Calculated properties

## (001) perovskite BiRhO<sub>3</sub> surface, 8.0 Å slab
r2SCAN results
calculated band gap: 0.35 eV
experiment: bulk BiRhO3 (Pnma): band gap = 1.3 eV (powder, diffuse reflectance)

## titanium(IV) oxide(B), substitutional Bi impurity at the Ti site (BiTi) (5-fold site), 1 out of 12
r2SCAN results
substitution energy: 8.41 eV

## Cs<sub>2</sub>Au<sub>4</sub>AsP [Amm2]
TPSS results
volume: 33.8 Å³ per atom

## VCuGa<sub>2</sub> [P4/mmm], neutral antisite vanadium on the Cu sublattice, vs. pure elements, 32 atoms/cell
r2SCAN results
defect formation energy: 0.40 eV

## GaAl<sub>3</sub>N<sub>4</sub> [I-42m], neutral H interstitial defect (H<sub>i</sub>), vs. pure elements, 40 atoms/cell
optB86b-vdW results
remark: doubtful: it includes the strain energy of another functional's geometry
defect formation energy: 3.36 eV

## alpha-dimagnesium tricarbide, substitutional Na impurity at the Mg site (NaMg), 1 out of 16
vdW-DF-cx results
remark: doubtful: the moment doesn't fit the electron count, so bands are partly filled on this k-mesh
net spin moment of the cell: 0.681 μB
largest spin moment on one atom: 0.050 μB

## (001) Nb<sub>8</sub>Ir surface [Fmmm], 13.7 Å slab
HSE06 results
calculated band gap: 0.00 eV

## Cr<sub>3</sub>Fe<sub>3</sub>GeAs<sub>2</sub> [P-62m]
HISS results
remark: doubtful: the run may have ended in a false, metastable or unconverged electronic or spin state
net moment: 1.85 μB per atom

## Sc<sub>3</sub>AuAl<sub>2</sub>, slab cut parallel to the (110) plane, about 10 Å thick, with indium in place of the outermost aluminum
r2SCAN results
calculated band gap: 0.00 eV

## (0001) Cu<sub>3</sub>Si<sub>2</sub> surface [R-3m], 9.8 Å slab
r²SCAN+D4 results
work function: 5.09 eV

## (100) Cd<sub>5</sub>S<sub>3</sub>Se<sub>2</sub> surface [Immm], 5.8 Å slab
r2SCAN results
mean distance to the nearest neighbour: 2.684 Å
distance between the film's outermost nuclei: 4.017 Å
shortest distance between two atoms: 2.623 Å

## Ca<sub>3</sub>Mg<sub>2</sub>Al<sub>7</sub>, slab cut parallel to the (100) plane, roughly 14 angstroms thick, using the ordered phase's crystallographic axes
LDA results
remark: doubtful: a label or description may not fit the structure that was computed
density of states within about 0.2 eV of the Fermi level: 0.436 states/eV per atom

## Y<sub>4</sub>S<sub>3</sub>O<sub>4</sub> [Amm2], substitutional As impurity at the O site (AsO) (site 2 of 3), 1 out of 12
r2SCAN results
lattice constant a: 8.364 Å
lattice constant b: 3.794 Å
lattice constant c: 12.20 Å
mean distance from the doped site to its 4 nearest neighbours: 2.646 Å
change in volume per atom: 4.094 %

## CaPt2In [P63/mmc], Cd substituting for Ca, 1 in 8
r2SCAN results
density of states within about 0.4 eV of the Fermi level: 0.375 states/eV per atom

## HfZr2Se2Te4 [P1], I substituting for Te (site 1 of 4), 1 in 16
r²SCAN+D3(BJ) results
lattice constant a: 3.918 Å
lattice constant b: 6.635 Å
lattice constant c: 10.35 Å
mean distance from the doped site to its 3 nearest neighbours: 3.013 Å
change in volume per atom: 0.326 %

## CoPd2Ni2 [I4/mmm], neutral Pd vacancy, 25-atom cell, from the pure elements
r2SCAN results
defect formation energy: 1.50 eV

## Ba<sub>2</sub>Mg<sub>2</sub>Sb<sub>3</sub> [P-1]
HISS results
calculated widest gap near the Fermi level: 0.882 eV
calculated gap between filled and empty levels: 0.882 eV

## pyrite-type GeN2 [Pa-3]
HISS results
calculated band gap: 4.73 eV

## CsAc2F7 [Cmmm], (100) surface, 11.6 Å film
PBEsol results
surface energy: 0.34 J/m²

## Pd<sub>4</sub>Si, slab cut parallel to the (101) plane, about 9 Å thick, with gold in place of the outermost palladium
HSEsol results
calculated band gap: 0.00 eV

## NiAu7 [Fm-3m], neutral Au vacancy (next to 12 Au), 32-atom cell, Ni-rich
PBEsol results
defect formation energy: 0.45 eV

## stannite-type Cu<sub>2</sub>CdSnTe<sub>4</sub>, substitutional Sb impurity at the Cu site (SbCu), 1 out of 8
PBEsol results
calculated gap between filled and empty levels: 0.000 eV

## (0001) EuCd<sub>2</sub>Sb<sub>2</sub> surface [P-3m1], 14.9 Å slab
PBEsol results
work function: 3.79 eV

## In<sub>2</sub>AlAs<sub>3</sub> [Cm], substitutional Hg impurity at the Al site (HgAl), 1 out of 5
r2SCAN results
lattice constant a: 7.313 Å
lattice constant b: 12.70 Å
lattice constant c: 4.233 Å
mean distance from the doped site to its 4 nearest neighbours: 2.630 Å
change in volume per atom: 1.381 %

## ZrNbAlC [P-3m1], (11-20) surface, 8.0 Å film
PBEsol results
surface energy: 2.47 J/m²

## La3HfSb5 [P63/mcm], neutral Sb vacancy (7-fold site), 36-atom cell
r2SCAN results
mean outward shift of the defect site's first shell of neighbours: 0.107 Å
largest shift of a host atom: 0.170 Å

## (110) HoOH surface [F-43m], 3.7 Å slab
PBEsol+SOC results
electron affinity: 3.74 eV

## Zn<sub>2</sub>WO<sub>4</sub> [C2/c]
PBEsol results
volume: 13.3 Å³ per atom

## Ca<sub>3</sub>ZnAl<sub>3</sub>Ge<sub>2</sub> [P-62m]
HISS results
calculated band gap: 0.00 eV

## CdAl4As4Se [R3m], (11-20) surface, 4.0 Å film
N12-SX results
calculated smallest direct gap: 2.812 eV

## (101) Ba<sub>3</sub>Lu<sub>2</sub>O<sub>6</sub> surface [I4/mmm], 4.2 Å slab
r2SCAN results
calculated band gap: 2.96 eV

## Cd<sub>2</sub>HgZnTe<sub>4</sub> [Pmm2], substitutional I impurity at the Te site (ITe) (next to 2 Cd, 1 Hg and 1 Zn), 1 out of 16
r2SCAN results
lattice constant a: 4.555 Å
lattice constant b: 9.236 Å
lattice constant c: 6.492 Å
mean distance from the doped site to its 4 nearest neighbours: 3.102 Å
change in volume per atom: 1.939 %